{"formula": "C40 niobium disilicide", "sg": "No. 180", "xc": "r²SCAN-L", "cell volume per atom [Å3/atom]": 14.6, "expt.": "volume = 14.60 Å³/atom (diffraction)"}
{"formula": "potassium hexaboride (KB₆)", "sg": "No. 221", "xc": "r²SCAN+rVV10", "cell volume per atom [Å3/atom]": 10.6}
{"formula": "L12 Zr₃Al", "xc": "HSE06+D3", "cell volume per atom [Å3/atom]": 19.7, "expt.": "volume = 21.18 Å³/atom (diffraction)"}
{"formula": "CsCl-type CsBr", "sg": "Pm-3m", "xc": "PBE", "cell volume per atom [Å3/atom]": 42.3}
{"formula": "cesium tin(IV) iodide (Cs₂SnI₆)", "sg": "No. 225", "xc": "HSEsol", "cell volume per atom [Å3/atom]": 43.5, "expt.": "volume = 43.67 Å³/atom (293 K, diffraction)"}
{"formula": "vacancy-ordered layered perovskite cesium bismuth bromide", "xc": "BEEF-vdW", "cell volume per atom [Å3/atom]": 43.2, "expt.": "volume = 38.79 Å³/atom (diffraction)"}
{"formula": "monoclinic cerium phosphate", "xc": "HSEsol", "cell volume per atom [Å3/atom]": 12.3, "expt.": "volume = 12.48 Å³/atom (diffraction)"}
{"formula": "antimony sulfobromide (SbSBr)", "sg": "No. 62", "xc": "B3LYP", "remark": "it relaxed far from the starting structure", "cell volume per atom [Å3/atom]": 37.6, "expt.": "volume = 26.75 Å³/atom (diffraction)"}
{"formula": "rock-salt ytterbium monosulfide", "sg": "No. 225", "xc": "RPBE", "cell volume per atom [Å3/atom]": 22.8, "expt.": "volume = 22.87 Å³/atom (diffraction)"}
{"formula": "KCN", "sg": "Pmmn", "xc": "SCAN", "cell volume per atom [Å3/atom]": 22.1}
{"formula": "KI", "sg": "Fm-3m", "xc": "HSEsol", "cell volume per atom [Å3/atom]": 43.3, "expt.": "volume = 44.09 Å³/atom (diffraction)"}
{"formula": "half-Heusler HfPtSn", "xc": "HSEsol", "cell volume per atom [Å3/atom]": 20.7, "expt.": "volume = 20.94 Å³/atom (diffraction)"}